AlSbO<sub>3</sub> in R-3 by r²SCAN => shear modulus 27 GPa, Young's modulus 65 GPa
rock-salt yttrium phosphide in Fm-3m, (100) slab by r²SCAN+rVV10 => surface energy 0.97 J/m2
Ba<sub>3</sub>AlO (barium aluminum oxide) in Pm-3m by r²SCAN => density 4.61 g/cm³, cohesive energy 3.71 eV/atom, states at Fermi level 0.69 per eV per atom
Mn-V-Ga compound Mn<sub>2</sub>VGa in P4/mmm by r²SCAN => shear modulus 72 GPa, Young's modulus 175 GPa
Zn3Ga2Te6 in C2 by r²SCAN => shear modulus 23 GPa, Young's modulus 57 GPa
CuCdAlTe<sub>3</sub> (copper cadmium aluminum telluride) in Cm by the RPA on the volume (on r²SCAN's orbitals) => volume by the RPA 29.63 Å³ per atom
Ca-Pd-Sn compound CaPdSn in Pnma by r²SCAN => shear modulus 26 GPa, Young's modulus 70.3 GPa
Ru4Ir5 in I4/mmm, (301) surface by r²SCAN => surface energy 2.65 J/m2
Na<sub>2</sub>ZnO<sub>2</sub> (sodium zinc oxide) in P2<sub>1</sub>/c by DD-r²SCANH with spin-orbit coupling => theoretical band gap 4.65 eV
NaZr<sub>2</sub>Te<sub>4</sub> (sodium zirconium telluride) in P2/m by r²SCAN => net moment 0.00 μB/atom
antimony thiophosphate in P-1 by r²SCAN+rVV10 => bulk modulus 16 GPa
KPaO<sub>3</sub> (potassium protactinium oxide) in Pm-3m by r²SCAN => density 6.39 g/cm³, energy above competing phases -63 meV/atom, cohesive energy 6.52 eV/atom
BaAu2Cd5 in Immm by r²SCAN => energy of formation -0.38 eV/atom
zirconium trisulfide in P2<sub>1</sub>/m by r²SCAN+U+rVV10 => energy of formation -1.44 eV/atom; vs experiment: formation enthalpy = -619.8 kJ/mol (powder, assessed value from Chemical Thermodynamics of Zirconium)
NaYPd<sub>6</sub>O<sub>8</sub> (sodium yttrium palladium oxide) in Pm-3 by HSE06 with spin-orbit coupling => excess of the least direct gap over the band gap by HSE06 with spin-orbit coupling 0.00 eV, narrowing of HSE06's band gap by spin-orbit coupling 0.08 eV
K3Cu3P2 in R-3m by AFQMC on cohesion (against r²SCAN+rVV10) => correction by AFQMC to the cohesive energy -0.23 eV per atom